formula & space group & case & experiment & method & remark & result \\
\hline
TaRuBa2O6 & P4/mmm & - & - & revTPSS & doubtful: it includes the strain energy of another functional's geometry & formation energy -2.5 eV/atom \\
SnSi2Ge3 & Imm2 & uniaxial [010] strain of -1% & - & DFT (PBEsol) & - & longest distance from Sn to its first shell of neighbours 2.632 Å; mean transverse strain 0.211 % \\
KSbS2 & C2/c & shear strain of +2.25% between the [001] and [010] directions & unstrained KSbS2 (C2/c): band gap = 1.67 eV (polycrystal, 300 K, database entry flagged as not calculated) & HSE06@PBE & - & calculated band gap 2.3 eV \\
Cu3P & P-3m1 & - & Cu3P (P63cm): formation enthalpy = -151.5 kJ/mol, or -0.3925 eV/atom (298 K) & RPBE & doubtful: it includes the strain energy of another functional's geometry & formation energy 0.1 eV/atom \\
La3Si2 & P4/mbm & biaxial ε∥ = -0.8%, (001) plane & - & DFT (r2SCAN) & - & volume 28 Å³/atom \\
Al5Mg2 & I4/mmm & - & - & WC & - & calculated band gap 0.0 eV \\
Mg3Cd5O8 & P3m1 & - & - & MACE-MPA-0 (machine-learned potential) & - & lowest optical phonon at the zone centre (negative if imaginary) 25.84 cm⁻¹ \\
anti-Ruddlesden-Popper Ca4Sb2O & - & biaxial ε∥ = -3%, (001) plane & - & DFT (PBEsol) & - & strain normal to the (001) plane 1.878 % \\
SnPbS2 & Fd-3m & - & - & hybrid DFT (HSE06) & doubtful: it includes the strain energy of another functional's geometry & energy relative to the R-3m order 0.011 meV/atom \\
ordered NbAs0.25P0.75 & C2 & biaxial ε∥ = +0.5%, (001) plane & - & DFT (PBE) & doubtful & density of states within about 0.2 eV of the Fermi level 0.128 states/eV per atom \\
ordered PtGe0.25Si0.75 & Pm & (010) in-plane biaxial strain of +1%, no out-of-plane cell relaxation & - & PW91 & - & density of states within about 0.2 eV of the Fermi level 0.239 states/eV per atom \\
CdBr2 & - & nanosheet & - & DFT (PBE) & - & electron effective mass 0.38 m_e \\
CuAu-ordered Al0.5Ga0.5N & P-4m2 & biaxial ε∥ = -2%, (001) plane & - & PET-MAD-S 1.6+D3(BJ) (machine-learned potential) & - & lowest optical phonon at the zone centre (negative if imaginary) 258.0 cm⁻¹ \\
ordered Sn0.5Ge0.25Si0.25 & P-4m2 & - & - & PBE+D3 & doubtful & elastic constant C44 36.63 GPa; Poisson's ratio (Hill average) 0.264; Vickers hardness (empirical estimate) 4.386 GPa; longitudinal speed of sound in a polycrystal 4.306 km/s; transverse speed of sound in a polycrystal 2.438 km/s; elastic Debye temperature 263.6 K \\
BiZrBaNaO6 & P42/mmc & - & - & DFT (PBE) & - & energy relative to the F-43m order 0.548 meV/atom \\
FeMn & P4/mmm & uniaxial [001] strain of +2.4% & - & MEAM (force field) & - & volume 12 Å³/atom \\